DFT results

[DFT (LDA)] InS (C2/m), +2% biaxial strain in the (010) plane: lowest optical phonon at the zone centre (negative if imaginary) = 56.68 cm⁻¹
[PET-OMat-S (machine-learned potential)] Sc2BiFeO6 (Cm), -2% biaxial strain in the (001) plane: volume = 17.5 Å³ per atom
[DFT (LDA)] SnZrS4, 2D sheet, +2% uniaxial strain in its plane, at right angles to a shortest lattice vector: electron affinity = 6.54 eV
[DFT (PBE)] ordered AlP0.5As0.5 (P-4m2), -2.4% biaxial strain in the (001) plane: energy relative to the unstrained cell = 9.888 meV/atom, mean in-plane stress, positive in tension = -3.043 GPa
[DFT (LDA)] ordered SnS1.75Se0.25 (Pm): volume = 21.9 Å³ per atom
[DFT (PBEsol)] Heusler LiPd2Ga (Fm-3m) (remark: without LO-TO splitting): highest zone-center phonon = 418 cm⁻¹
[DFT (r2SCAN)] AlInSc3N5 (R3m), +1% biaxial strain in the (0001) plane: volume = 11.3 Å³ per atom
[SevenNet-0 (machine-learned potential)] ZrGeSi2O8 (C2), -1.5% biaxial strain in the (100) plane: volume = 17.9 Å³ per atom
[DFT (PBEsol)] FeCo (Amm2): formation energy = 0.00 eV per atom
[MACE-MPA-0 (machine-learned potential)] Zn3HgS3Te (Cm), -1.5% uniaxial strain along [001]: energy relative to the unstrained cell = 0.830 meV/atom, uniaxial stress, positive in tension = -0.745 GPa
[DFT (LDA)] InBAl2P4 (Pm): formation energy = -0.29 eV per atom
[HSE06@PBE] bismuth niobate (P-4m2): calculated smallest direct gap = 2.400 eV; vs experiment: BiNbO4 (P-1): optical gap 3.36 eV (at an unstated temperature, by diffuse reflectance, on a polycrystal)
[HSEsol] GeSe, sheet, +2% biaxial strain in its plane: calculated band gap = 1.41 eV
[HSE06@PBE] MgCaF4 (Cmmm), +3.6% uniaxial strain along [100]: calculated smallest direct gap = 8.791 eV
[SCAN] Hf2ZrPb3O9 (Amm2) (remark: doubtful: it includes the strain energy of another functional's geometry): formation energy = -2.83 eV per atom
[DFT (PBEsol)] CdAg (Pm-3m): density = 10.16 g/cm³, mean distance to the nearest neighbour = 2.859 Å, lattice constant a = 3.302 Å, mean distance from the Cd site to its 8 nearest neighbours = 2.859 Å; vs experiment: a = 3.33 Å (β', B2, phase below 210 °C)
[r²SCAN+SOC] Cs2InYBr6 (Fm-3m) (remark: without LO-TO splitting): highest zone-center phonon = 185 cm⁻¹
[DFT (LDA)] CdTeMoO6, 2D sheet: ionization energy = 8.33 eV
[DFT (r2SCAN)] AlGaAsSb (R3m), +2% biaxial strain in the (0001) plane, other dimensions held: calculated smallest direct gap = 0.562 eV
[DFT (r2SCAN)] V2Nb2CN3 (Imm2), +3% uniaxial strain along [001]: density of states within about 0.2 eV of the Fermi level = 0.498 states/eV per atom, energy relative to the unstrained cell = 12.37 meV/atom, uniaxial stress, positive in tension = 13.39 GPa
[HSE06@PBE] α-zirconium nitride bromide, +1.6% biaxial strain in the (001) plane: calculated smallest direct gap = 2.957 eV
[DFT (PBEsol)] Fe2CoPdNi4 (Pmmm), -2.25% uniaxial strain along [010]: lattice constant a = 3.556 Å, lattice constant b = 3.524 Å, lattice constant c = 7.107 Å, density = 9.544 g/cm³, mean distance to the nearest neighbour = 2.471 Å, shortest distance from Ni to its first shell of neighbours = 2.457 Å
[DFT (PBEsol)] ZnSiCS (P3m1): density = 4.128 g/cm³, mean distance to the nearest neighbour = 2.032 Å, lattice constant a = 3.290 Å, lattice constant c = 5.902 Å, mean distance from the Zn site to its first shell of neighbours = 2.012 Å
[RPBE] Pb3ICl5, 2D sheet (remark: doubtful): electron affinity = 3.83 eV
[HSE06@PBE] Sn2LaKO6 (P4/mmm), +1% biaxial strain in the (001) plane: calculated smallest direct gap = 3.581 eV
[PET-OMat-S (machine-learned potential)] ordered Cd0.5Zn0.5S (P3m1), -1.2% biaxial strain in the (10-10) plane: energy relative to the unstrained cell = 2.117 meV/atom, mean in-plane stress, positive in tension = -1.221 GPa
[DFT (PBE)] rock salt tantalum carbide: formation energy = -0.65 eV per atom; vs experiment: formation enthalpy -0.7442 eV/atom (298 K)
[GFN1-xTB (tight binding)] Al3PAs2 (Imm2) (remark: without LO-TO splitting): highest zone-center phonon = 404 cm⁻¹
[DFT (r2SCAN)] ordered Ge0.25Si0.75 (P3m1): calculated smallest direct gap = 0.935 eV
[DFT (PBEsol)] rock-salt NbC (Fm-3m) (remark: without LO-TO splitting): highest zone-center phonon = 543 cm⁻¹; vs experiment: zone-centre TO phonon 17 THz (zone-centre optical mode, TO and LO not distinguished)
[SevenNet-0+D3(BJ) (machine-learned potential)] zirconium disulfide, 2D sheet (remark: without LO-TO splitting): highest zone-center phonon = 320 cm⁻¹
[PET-MAD-S 1.6 (machine-learned potential)] CsCl-type LaAg (remark: without LO-TO splitting): highest zone-center phonon = 91 cm⁻¹